chalcopyrite AgGaTe2 | GLLB-SC | computed smallest direct gap: 0.805 eV [experiment: band gap 1.32 eV (chalcopyrite, 298 K, direct)]
CsBSe3 in P2_1/c, monoclinic, -3% [010] uniaxial strain | GGA-PBEsol | average volume per atom: 28 Å³/atom [experiment: unstrained CsBSe3 (P21/c): volume 28.56 Å³/atom (diffraction)]
CaIrO2S in P4/mmm | AM05 | density of electronic states g(E) within roughly 0.2 eV on either side of the Fermi level: 0.743 states/eV per atom
CdZnSe2 in P3m1 | r²SCAN | computed smallest direct gap: 1.280 eV [experiment: CdZnSe2 (alloy, F-43m): band gap 2.1 eV (experimental value quoted from Adachi's 2009 compilation)]
CeO2 in I4_1/amd, tetragonal | HSE | computed energy band gap: 3.5 eV [experiment: CeO2 (Fm-3m): band gap 3.2 eV (bulk)]
In2GeGa2Te5 in R3m, rhombohedral, (0001) plane strained biaxially by -0.5% | GGA-PBEsol | computed energy band gap: 0.0 eV
RuIrGeSi in Pmn2_1, orthorhombic | r²SCAN+rVV10 | computed energy band gap: 0.0 eV
BP in P-6m2, hexagonal | HSE06@PBE | computed smallest direct gap: 1.238 eV [experiment: BP (F-43m): smallest direct gap 4.25 eV (film, photo- and electroreflectance)]
L12 NbCo3 in Pm-3m, at 7.5 GPa | PET-OMAD-S (machine-learned potential) | average volume per atom: 11 Å³/atom
Ta3Ir2Co6Al in Cm, monoclinic, at 12 GPa | r²SCAN | average volume per atom: 13 Å³/atom
Co3InN in Pm-3m, -2% uniaxial strain along [111] | GGA-PBE | density of electronic states g(E) within roughly 0.2 eV on either side of the Fermi level: 0.588 states/eV per atom | DOS spin polarization near EF: -38.53 % | largest on-site spin moment: 0.956 μ_B | strain energy: 3.645 meV atom⁻¹ | uniaxial stress (+ tensile, − compressive): -4.850 GPa
BaZrO3 in P4mm, at 8 GPa | PET-OMAD-S+D3(BJ) (machine-learned potential) | lowest ω_opt(Γ) (< 0 if imaginary): 116.9 cm⁻¹
Si5C3Ge2 in I-4m2, tetragonal, (001) plane strained biaxially by -1.6% | GGA-PBEsol | strain perpendicular to the (001) plane: 1.380 %
TaSi2C3 in Imm2, orthorhombic | GGA-PBE | average volume per atom: 12 Å³/atom
InAlPAs in Pmm2, orthorhombic, +2.4% biaxial (001) strain at constant perpendicular cell length | GGA-PBEsol | computed smallest direct gap: 0.542 eV
In2S3 in R-3m, rhombohedral | r²SCAN+rVV10 | average volume per atom: 22 Å³/atom [experiment: In2S3 (R-3c): volume 21.83 Å³/atom (diffraction)]
In3Ga3WO12 in R3, rhombohedral, (0001) plane strained biaxially by +1% | GGA-PBE | strain perpendicular to the (0001) plane: -0.891 %
PtNi3GeSi3 in Pm, monoclinic | GGA-PBE | density of electronic states g(E) within roughly 0.2 eV on either side of the Fermi level: 0.288 states/eV per atom
Sr2Ag5Zn5 in P6mm, hexagonal, (0001) plane strained biaxially by +0.5% | GGA-PBE (remark: doubtful) | density of electronic states g(E) within roughly 0.4 eV on either side of the Fermi level: 0.481 states/eV per atom | strain energy: 0.237 meV atom⁻¹
KLaTi2O6 in P4/mmm, tetragonal | DFT-LDA | computed energy band gap: 1.9 eV
ordered Si0.5Ge0.5 in Pmma, orthorhombic, (001) plane strained biaxially by +0.5% | Tersoff (force field) | average volume per atom: 21 Å³/atom
V9Au2Al in Pmmm, orthorhombic | GGA-PBE | formation energy per atom: -0.1 eV per atom
WMoS2Se2, sheet, +2.25% biaxial strain in its plane | PET-OMat-S (machine-learned potential) (remark: without LO-TO splitting) | highest-frequency Γ mode without LO–TO splitting: 389 cm⁻¹
LaMn2Ge2 in I4/mmm, tetragonal, (001) plane strained biaxially by -4.5% | GGA-PBE | density of electronic states g(E) within roughly 0.2 eV on either side of the Fermi level: 0.634 states/eV per atom | DOS spin polarization near EF: -9.65 % | largest on-site spin moment: 2.145 μ_B | strain energy: 40.35 meV atom⁻¹ | average of the two in-plane principal stresses (tension taken as positive): -7.502 GPa [experiment: unstrained LaMn2Ge2 (ThCr2Si2-type tetragonal, I4/mmm): ordered moment 3.13 μB (for Mn, 28 K, powder neutron diffraction)]